DFT results

Within DFT-PBEsol, a v_Al^{0} center in LuReNiAl [F-43m, no. 216] (32 atoms/cell) is found to have an electronic DOS in a window of about ±0.4 eV centered on the Fermi energy of 0.909 states/eV per atom.

Within PET-OMat-S (machine-learned potential), a 2D sheet of Bi3Sb3Se3Te2S4 (remark: doubtful: the cell and its end members may not have kept one structure) is found to have a ΔE_mix vs. isostructural 2D BiSbSeTe2 and 2D BiSbSeS2 of -0.345 meV per atom.

A neutral P vacancy (7-fold site) in Sr3P4 [P1] (28-atom cell, P-rich) was studied in DFT (r2SCAN), where its formation enthalpy equals 2.07 eV.

Within PBEsol+D3(BJ), the (11-20) face of wurtzite ZnSe (d_slab = 8.1 Å) is found to have an electron affinity (EA) of 3.74 eV. As measured, ZnSe (F-43m) has an electron affinity of 4.06 eV.

Within DFT (LDA), a sheet of SnGeSeTe [Pmc21] (2 layers) is found to have a calculated lowest direct bandgap of 0.879 eV.

The (110) surface of TiNbSi4 [F222] (4.2 Å film) was studied in DFT-PBE, where its E_surf equals 1.91 J/m^2.

Within MACE-MPA-0 (machine-learned potential), a Sb_Hg center in cinnabar-type HgTe (substitution level 1/12) is found to have a substitutional energy of 0.21 eV.

The (110) surface of Fe2PtPd [Pmmm] (8.7 Å film) was studied in DFT-PBE (remark: doubtful: it includes the strain energy of another functional's geometry), where its E_surf equals 1.70 J/m^2.

A v_As^{0} center in Zn2SiGeAs4 [I-4, no. 82] (40 atoms/cell) was studied in DFT (r2SCAN), where its average outward relaxation of the first-neighbor shell around the defect equals 0.013 angstrom and its largest displacement of a host atom equals 0.406 angstrom.

CaSb2 [P21/m, no. 11] was studied in DFT-PBE, where its cell length a equals 4.686 angstrom, its unit cell dimension b equals 4.291 angstrom, its c-axis lattice parameter equals 8.881 angstrom, its ρ equals 5.453 g/cm3, its mean distance to the closest neighbouring atom equals 3.102 angstrom and its interaxial angle β in the conventional cell equals 104.7 deg. Measurements on it find a = 4.74, b = 4.18, c = 9.071 Å (monoclinic, 300 K, powder XRD, on the paper's own axes).

Within DFT-PBE, the (11-20) face of LiNbS3 [R3c, no. 161] (d_slab = 9.5 Å) is found to have a mean distance to the closest neighbouring atom of 2.313 angstrom, a distance between the top and bottom atomic planes of the slab of 10.03 angstrom and a smallest interatomic separation of 2.164 angstrom.

In3Al2GaN6 [Cm, no. 8] was studied in DFT-PBEsol, where its calculated maximum gap around the Fermi energy equals 0.645 eV and its calculated energy separation between the highest filled and lowest empty states equals 0.645 eV.